Simulation summary

Crystal; Symmetry; Case; Method; Atomic volume [Å3/atom]; measured
copper(I) tetracyanoborate (CuBC4N4); P-43m, no. 215; -1.2% (111) biaxial strain; N12; 15.4; -
Sc2Rh4Cu2B; I4/mmm; -; r2SCAN+SOC; 13.6; -
Y3AsTe2; P-3m1, no. 164; +0.75% (0001) biaxial strain; HISS+SOC; 27.6; -
Fe2CoGe; P4/mmm; -; PET-OMat-S (machine-learned potential); 11.9; -
3R-WS2; R3m; -0.5% uniaxial strain along [11-20]; rev-vdW-DF2; 17.9; unstrained WS2 (R3m): volume = 17.74 Å³/atom (diffraction)
ordered In0.5Al0.5P; P-4m2, no. 115; +2% (001) biaxial strain; WC; 23.5; -
1T-tantalum diselenide; P-3m1, no. 164; -; HSE06+D3(BJ); 20.2; TaSe2 (P63/mmc): volume = 21.67 Å³/atom (diffraction)
LiPbNO; R3m, no. 160; -; LDA; 14.0; -
Sc2ZrNbGe2; P-4m2, no. 115; -; LAK; 20.7; -
sulfur (S); C2/m, no. 12; -; rev-vdW-DF2; 23.3; S (Fddd): volume = 25.52 Å³/atom (diffraction)
La2Y2O4TeSe; Amm2, no. 38; +1% (001) biaxial strain; GGA-PBEsol; 19.6; -
BaGa4Ge3; P4/mmm, no. 123; -; SG4; 21.2; -
Pd2In3; P-3m1, no. 164; -0.8% (0001) biaxial strain; SCAN; 19.5; -
CdGaAsS; R3m, no. 160; -1% (0001) biaxial strain; PET-OMAD-S+D3(BJ) (machine-learned potential); 22.6; -
Ag2Au; I4/mmm, no. 139; -; EAM (force field); 16.9; -
BeHg2ZnTe4; Pmm2; -; r2SCAN0; 29.7; -
SrSnTe2; R-3m, no. 166; -; LDA; 33.4; -
GeSi10C; P3m1, no. 156; -; HSE12s; 18.6; -
antiperovskite La3InO; Pm-3m; at 0.5 GPa; r2SCAN+SOC; 26.1; -
TiNbCu4Al2; Pmm2, no. 25; -; GAM; 14.4; -
SnSi3Ge4; P3m1; at 1.5 GPa; LDA; 22.4; -
Mg2CuAlSe4; I-42m, no. 121; -; AM05; 23.8; -
ordered Zr0.5Ti0.5CoCuIn; P-4m2, no. 115; +0.8% (110) biaxial strain; HSE12s+SOC; 15.8; -
calcium peroxide (CaO2); Immm, no. 71; -0.75% (100) biaxial strain; r²SCAN; 12.7; -
Na2Be2SbAs; P-6m2; 1 + 1 superlattice; LDA; 19.8; -
Au2Cu; I4/mmm, no. 139; -; EAM (force field); 15.3; -
Mg2Zn2S3Se; P3m1; -; LDA; 21.1; -
CaInAlCl5F; P1; -; LDA; 23.4; -
CsAgAu2Se2; C2/m, no. 12; -; r2SCAN+D3(BJ)-ATM; 30.6; -
GeSiC; P3m1, no. 156; at p = 3 GPa; LDA; 13.2; -
MgZr3Pt2AuAl2; Amm2, no. 38; -; r²SCAN; 18.4; -
germanium (Ge); P4_32_12, no. 96; +3% (001) biaxial strain; HSE06; 21.7; unstrained Ge (P43212): volume = 20.45 Å³/atom (diffraction)